[r²SCAN] Mg2Be2ZnTe5 in R3m, at 1 GPa: average volume per atom = 22.6 A^3/atom
[GFN1-xTB (tight binding)] 2H-WS2 in P63/mmc (remark: doubtful: it relaxed to a cell whose proportions differ from the given one's by over 8%): average volume per atom = 17.1 A^3/atom [experiment: volume 17.68 Å³/atom (diffraction)]
[GGA-PBEsol] SrAu4Sn in F-43m, No. 216: average volume per atom = 20.8 A^3/atom
[B1WC] NaLi2AcSb2 in P-3m1, No. 164: average volume per atom = 25.2 A^3/atom
[GGA-PBEsol] Cu3Sn in P63/mmc: average volume per atom = 13.9 A^3/atom [experiment: Cu3Sn (Cmcm): volume 14.28 Å³/atom (293 K, diffraction)]
[r²SCAN] TiWO5 in Amm2, -3% biaxial strain in the (010) plane: average volume per atom = 12.4 A^3/atom
[r²SCAN] MgGa2SSe3 in P1, No. 1, uniaxial strain ∥ [001]: +1%: average volume per atom = 24.8 A^3/atom
[r²SCAN] Ti4Co2AgIn4 in P2/m, No. 10, +2.4% biaxial strain parallel to (001): average volume per atom = 18.1 A^3/atom
[MACE-MPA-0+D3(BJ) (machine-learned potential)] AsS2 in C2/m, No. 12: average volume per atom = 21.3 A^3/atom
[N12] Ti2FeN in R-3m, No. 166: average volume per atom = 11.2 A^3/atom
[GGA-PBEsol] BaVCl6 in R-3, No. 148, parallel magnetic moments: average volume per atom = 23.4 A^3/atom
[r²SCAN] Zn6STe5 in P3m1, No. 156, -3% biaxial strain parallel to (10-10): average volume per atom = 26.1 A^3/atom
[PET-OMAD-S (machine-learned potential)] TlHgSbBr6 in P312, No. 149: average volume per atom = 35.0 A^3/atom
[GGA-PBEsol] NaAgMnTe2 in Cm, No. 8, at 1.5 GPa: average volume per atom = 25.0 A^3/atom
[r²SCAN] Cs4Li3AgTi2Te8 in C2, -1% biaxial strain in the (001) plane: average volume per atom = 36.7 A^3/atom
[r²SCAN] Pt5Si3 in Pbam, No. 55: average volume per atom = 15.1 A^3/atom